Computed values

[MS0] Cd3SnSe2Te2 (P4mm), on the lattice of Pb3SnSe2Te2 (remark: doubtful: a control may not isolate what it is meant to, or may not be quite as described): near-Fermi-level density of states (DOS, window half-width ≈ 0.2 eV) = 0.288 states/eV per atom
[SevenNet-0 (machine-learned potential)] YAu2Ga2 (P4/nmm): enthalpy of formation = -0.63 eV per atom
[MACE-MPA-0 (machine-learned potential)] Cu2CdGeSeS3 (Cm, No. 8), Cm site ordering, fraction of unlike pairs = 50%: enthalpy of formation = -0.38 eV per atom
[rev-vdW-DF2] MgPSe3 (R-3, No. 148): m_h* (harmonic average over directions) = 0.866 m0
[DFT-PBEsol] V2Pd3 (I4/mmm, No. 139), under uniaxial strain of +3% in the [110] direction, other dimensions fixed: near-Fermi-level density of states (DOS, window half-width ≈ 0.2 eV) = 1.028 states/eV per atom, strain energy = 9.892 meV per atom, uniaxial stress (+ tensile, − compressive) = 7.709 GPa
[DFT-r2SCAN] alpha-La2WO6, -0.75% equibiaxial strain in (001): total (electronic + ionic) dielectric constant = 21.3
[EAM (force field)] Ti5MoCo4 (P4/mmm), +1.5% biaxial strain in the (001) plane: strain energy = 1.895 meV per atom, avg. in-plane stress (+ = tension) = 1.447 GPa
[r2SCAN+rVV10] PtMo2Se2Te4 (P-6m2, No. 187), -1% equibiaxial strain in (0001): near-Fermi-level density of states (DOS, window half-width ≈ 0.2 eV) = 0.359 states/eV per atom, strain energy = 2.140 meV per atom, avg. in-plane stress (+ = tension) = -1.317 GPa
[DFT-HSE06] BaMn2As2O (P4/mmm, No. 123), all spins aligned parallel: calculated bandgap energy = 0.00 eV
[r2SCAN+D3(BJ)] Ti2Sn3S4Se6 (P3m1, No. 156), lattice fixed to that of Hf2Sn3S4Se6: mean distance to the closest neighbouring atom = 2.607 angstrom, mean bond length between the Ti site and its 6 nearest neighbours = 2.548 angstrom
[PET-OMAD-S (machine-learned potential)] SnGeSi4C4 (Cm), -3.6% biaxial strain in the (010) plane, other dimensions held: strain energy = 46.90 meV per atom, avg. in-plane stress (+ = tension) = -17.24 GPa
[PET-OMat-S+D3(BJ) (machine-learned potential)] 15R-zinc sulfide: enthalpy of formation = -0.87 eV per atom [measured: ZnS (phase not stated): formation enthalpy -205.98 kJ/mol, or -1.0674 eV/atom (298.15 K)]
[DFT-r2SCAN] Sn2Pb2SSe3 (P3m1): m_h* (harmonic average over directions) = 0.570 m0
[DFT (LDA)] ReRuFeAl (F-43m, No. 216): net magnetic moment μ = 0.38 μ_B/atom
[DFT-r2SCAN] C15 ZrCr2 (Fd-3m, No. 227), +1.5% equibiaxial strain in (111): cell volume per atom = 15.0 Å³/atom [measured: unstrained ZrCr2 (Fd-3m): volume 15.65 Å³/atom (diffraction)]
[HLE17] Pd4Mn5 (Immm, No. 71) (remark: not the ground state): net magnetic moment μ = 2.41 μ_B/atom
[DFT-PBEsol] Ca2Au5Al2 (P4/mmm, No. 123), -0.5% equibiaxial strain in (100): strain energy = 0.355 meV per atom, avg. in-plane stress (+ = tension) = -0.603 GPa
[MACE-MPA-0 (machine-learned potential)] ZnFeCr3AlSe8 (R3m, No. 160) (remark: not the ground state): lowest optical-branch frequency at the BZ center (negative for an imaginary mode) = 79.75 cm⁻¹
[PET-MAD-S 1.6+D3(BJ) (machine-learned potential)] C10H14MgN4O8 (P-1, No. 2): cell volume per atom = 9.1 Å³/atom [measured: volume 9.69 Å³/atom (293 K, diffraction)]
[DFT-HSE06] Rb2Cu2STe (Amm2), +3% uniaxial strain along [010], other dimensions held: calculated direct gap E_g,dir = 2.564 eV
[DFT-r2SCAN] Ni2Fe2Co2Pd (Cm), R3m order with 25% unlike pairs (remark: doubtful: it includes the strain energy of another functional's geometry): E_rel (reference: Pm ordering, 46% unlike pairs) = 14.90 meV per atom
[DFT-HSE06] RuAsSe (P2_1, No. 4): calculated bandgap energy = 1.70 eV
[PET-MAD-S 1.6 (machine-learned potential)] TlInTe (C2/m, No. 12): cell volume per atom = 33.5 Å³/atom
[HSE12] La4SbAs2Te (P2/m, No. 10): near-Fermi-level density of states (DOS, window half-width ≈ 0.2 eV) = 0.248 states/eV per atom
[HSE06+D3(BJ)] MnNbS4 (P2/m, No. 10): near-Fermi-level density of states (DOS, window half-width ≈ 0.2 eV) = 0.157 states/eV per atom, spin polarization P close to the Fermi level = 58.64 %, maximum atom-resolved spin moment = 3.796 Bohr magnetons
[DFT-HSE06] indium vanadate-III, +3% equibiaxial strain in (001): CBM effective mass = 1.90 m0
[PBEsol+DMFT] ScFeBC (P4/nmm): long-time d-shell moment in the paramagnet (maximum over sites) = 1.181 Bohr magnetons, largest instantaneous d-electron local moment = 2.028 Bohr magnetons, mass enhancement m*/m = 2.677
[DFT (LDA)] Mn2Rh3Sb (P-3m1, No. 164), +3% equibiaxial strain in (0001): net magnetic moment μ = 1.56 μ_B/atom
[SCAN] Nb3Cr2 (P4/mmm): near-Fermi-level density of states (DOS, window half-width ≈ 0.2 eV) = 0.946 states/eV per atom
[SevenNet-0 (machine-learned potential)] Pb3TeSeI2 (Cm) (remark: without LO-TO splitting): highest Γ-point phonon frequency = 121 cm⁻¹
[GW (G0W0@r2SCAN)] Al2SeS (P2/m): calculated bandgap energy = 2.86 eV
[WC] BaSr3Au4Si4 (C2/m): near-Fermi-level density of states (DOS, window half-width ≈ 0.4 eV) = 0.631 states/eV per atom